orthorhombic CsHgVF6 [Imma] by PBE+U → largest spin moment on one atom 1.870 μB
beta-trisilicon tetranitride, +1.5% (0001) biaxial strain by DFT-r2SCAN → theoretical band gap 4.93 eV; vs observed: unstrained Si3N4 (amorphous): band gap 5.0 eV (stoichiometric)
tetragonal CaCu2PbSe4 [I-4] by DFT-PBEsol → density 5.462 g/cm³, mean distance to the nearest neighbour 2.490 Å, lattice constant a 5.921 Å, lattice constant c 11.97 Å, mean distance from the Pb site to its 4 nearest neighbours 2.745 Å
fcc elemental iron [Fm-3m] by DFT-r2SCAN (remark: not the ground state) → net moment 2.83 μB/atom; vs observed: Fe (fcc, Fm-3m): saturation moment per atom 2.5 μB (film, metastable fcc, epitaxial, high-spin, lattice constant 3.65 A)
tetragonal Ba3SnTi2O9 [P4/mmm], [001] axis strained uniaxially by +1.6% by PET-OMat-S (machine-learned potential) → energy relative to the unstrained cell 2.229 meV/atom, uniaxial stress, positive in tension 3.217 GPa
tetragonal SrPbTi2O6 [P4mm] by DFT-PBE (remark: without LO-TO splitting) → top optical phonon 742 cm-1
tetragonal GeS2 (germanium disulphide) [P42/nmc] by PBE+D3(BJ) → energy of formation -0.41 eV/atom; vs observed: GeS2 (P21/c): formation enthalpy -125 kJ/mol (at 298 K, by fluorine bomb calorimetry)
CdMg4SSe4 [Imm2] by PET-MAD-S 1.6 (machine-learned potential) (remark: without LO-TO splitting) → top optical phonon 356 cm-1
trigonal HgBiS2 [P3m1] by DFT-PBEsol → volume 27.4 Å³/atom
rock-salt caesium chloride by DFT-PBEsol → theoretical smallest direct gap 4.949 eV; vs observed: CsCl (Pm-3m): band gap 8.3 eV
orthorhombic Sn2ZrHfO6 [Pmm2], in the unit cell of Ge2ZrHfO6 by optB88-vdW (remark: doubtful) → hole mass (harmonic mean over directions) 0.504 m_e
Cd2Mn2O7 [Fd-3m] by WC → density of states within about 0.4 eV of the Fermi level 0.439 states/eV per atom, spin polarisation near the Fermi level 95.28 %, largest spin moment on one atom 2.143 μB
As2Se3 (diarsenic triselenide), isolated sheet, uniaxially strained in-plane by +2.4%, normal to a shortest lattice vector by DFT-PBE → transverse strain in the plane -0.311 %
monoclinic In3B5As8 [Pm] by DFT-r2SCAN → mean distance from the In site to its first shell of neighbours 2.618 Å
rhombohedral NaLiNb2O6 [R3], -0.8% (11-20) biaxial strain by DFT-PBE → mean electron mass 1.30 m_e
tetragonal Ba2HfPbO6 [P4/mmm], [100] axis strained uniaxially by +1.5% by DFT-PBE → lattice constant c 8.499 Å, density 8.002 g/cm³, mean distance to the nearest neighbour 2.290 Å, shortest distance from Hf to its first shell of neighbours 2.063 Å, longest distance from Hf to its first shell of neighbours 2.168 Å, mean transverse strain -0.318 %
cubic calcium ruthenium trioxide, in the unit cell of SrRuO3 by DFT-PBE → density of states within about 0.2 eV of the Fermi level 0.359 states/eV per atom, spin polarisation near the Fermi level -20.62 %, largest spin moment on one atom 1.156 μB
rhombohedral Ru2CoNi [R-3m], -1.2% (11-20) biaxial strain by DFT-PBEsol → volume 11.8 Å³/atom
SnSSe [P2/m] by r2SCAN+rVV10 (remark: doubtful: it includes the strain energy of another functional's geometry) → energy of formation -0.50 eV/atom
monoclinic InGa3Al2P6 [Cm] by DFT-PBEsol → theoretical smallest direct gap 1.224 eV
tetragonal NaGe5 [P-421m], [110] axis strained uniaxially by +2% by DFT-PBEsol → density of states within about 0.4 eV of the Fermi level 0.207 states/eV per atom, uniaxial stress, positive in tension 2.447 GPa
hexagonal Zr10Al3As3 [P-62m] by SevenNet-0 (machine-learned potential) → volume 20.5 Å³/atom
monoclinic Li3SbNi2O6 [C2/m], C2/m ordering, 67% unlike pairs by DFT-PBE → volume 9.6 Å³/atom; vs observed: Li3SbNi2O6 (C2/m): volume 9.40 Å³/atom (298 K, diffraction)
orthorhombic Ru2CoAg [Pmmm] by LAK → net moment 1.39 μB/atom